Calculated properties

Q: What does hybrid DFT (HSE06) give for AlCrO3 in P63/mmc?
A: The calculated band gap is 5.1 eV.

Task: estimate the hybrid DFT (HSE06) result for SrCN2 in P63/mmc.
Answer: calculated band gap 4.4 eV

Task: estimate the hybrid DFT (HSE06) result for Y11W12SiO48 in P1.
Answer: calculated band gap 1.2 eV

Q: What does G0W0 with spin-orbit coupling give for MgCdAs4 in F222?
A: The calculated band gap is 1.6 eV.

Q: What does G0W0 with spin-orbit coupling give for HfS2 in Fd-3m?
A: The calculated band gap is 1.7 eV.
Experiment gives HfS2 (1T, CdI2-type, P-3m1) a band gap of 1.99 eV (300 K, optical absorption).

Task: estimate the hybrid DFT (HSE06) result for γ′-V2O5.
Answer: calculated band gap 3.0 eV
In experiments on V2O5 (orthorhombic alpha-V2O5, Pmmn), the optical gap is 2.47 eV (powder, UV-Vis absorption).

Task: estimate the r²SCAN+rVV10 result for Na2HfTe3 in C2/c.
Answer: calculated band gap 1.2 eV

Task: estimate the DD-r²SCANH with spin-orbit coupling result for BeGe20Si10N40 in Pm.
Answer: calculated band gap 4.7 eV

Task: estimate the G0W0 with spin-orbit coupling result for Be27PoS26 in R3m.
Answer: calculated band gap 2.1 eV

Task: estimate the hybrid DFT (HSE06) result for Zn7Si3O12Te in P-43n.
Answer: calculated band gap 4.2 eV

Q: What does hybrid DFT (HSE06) give for Ga8Te3S5 in R3m?
A: The calculated band gap is 1.6 eV.

Q: What does hybrid DFT (HSE06) give for Cs12Ag5BiCuV5Te24 in P1?
A: The calculated band gap is 1.3 eV.

Task: estimate the HSEsol result for Ge4Te3Se in R3m.
Answer: calculated band gap 0.3 eV

Q: What does hybrid DFT (HSE06) give for TiPtSi in F-43m?
A: The calculated band gap is 1.7 eV.

Task: estimate the r²SCAN+rVV10 result for CuHg2Be2GaTe6 in C2.
Answer: calculated band gap 1.0 eV

Q: What does r²SCANh give for Zn16PbSn7Si8P32 in I-4?
A: The calculated band gap is 1.7 eV.

Q: What does r²SCAN+rVV10 give for Zn3In3GaAl3SnSbN12 in P1?
A: The calculated band gap is 1.0 eV.

Task: estimate the hybrid DFT (HSE06) result for GaVO4 in I-43d.
Answer: calculated band gap 5.3 eV

Task: estimate the DD-r²SCANH with spin-orbit coupling result for UVO3(AsO4)(SeO4) in P-1.
Answer: calculated band gap 4.7 eV

Task: estimate the DFT (r2SCAN) result for Li12SiH16 in I-43m.
Answer: calculated band gap 3.1 eV

Q: What does hybrid DFT (HSE06) give for InAlN2 in Pna21?
A: The calculated band gap is 2.8 eV.
When Al0.5In0.5N (alloy, wurtzite, P63mc) is measured, the optical gap is 2.56 eV (film, sputtered on sapphire, degenerate n-type 10^20-10^21 cm-3, Burstein-Moss shifted).

Task: estimate the DFT (r2SCAN) result for Ca3Lu2Ge5 in Pnma.
Answer: calculated band gap 0.0 eV

Q: What does DFT (r2SCAN) give for Li2SrRuSi in P4/nmm?
A: The calculated band gap is 0.0 eV.

Task: estimate the hybrid DFT (HSE06) result for Li2ZnNi3O8 in P213.
Answer: calculated band gap 2.8 eV

Task: estimate the r²SCAN+rVV10 result for KTi3Sn2Sb3 in P6/mmm.
Answer: calculated band gap 0.0 eV

Task: estimate the hybrid DFT (HSE06) result for tetragonal LiYO2 in I41/amd.
Answer: calculated band gap 5.9 eV

Task: estimate the r²SCAN0 result for MgAl15Hf7AsO40 in Pm.
Answer: calculated band gap 7.3 eV

Q: What does hybrid DFT (HSE06) give for MgZnSnIrSbO8 in P21?
A: The calculated band gap is 1.8 eV.

Q: What does hybrid DFT (HSE06) give for Bi3SnTa3WO16 in P-1?
A: The calculated band gap is 3.1 eV.

Task: estimate the HSEsol result for Ba15EuNi16O32 in Pm.
Answer: calculated band gap 1.8 eV

Q: What does DD-r²SCANH with spin-orbit coupling give for Ca8Cd7As6Se6 in Pm?
A: The calculated band gap is 1.0 eV.

Task: estimate the an optimally tuned hybrid with spin-orbit coupling result for ZnO in Pm-3n.
Answer: calculated band gap 3.6 eV
In experiments on ZnO (phase not stated), the band gap is 3.37 eV (intrinsic ZnO).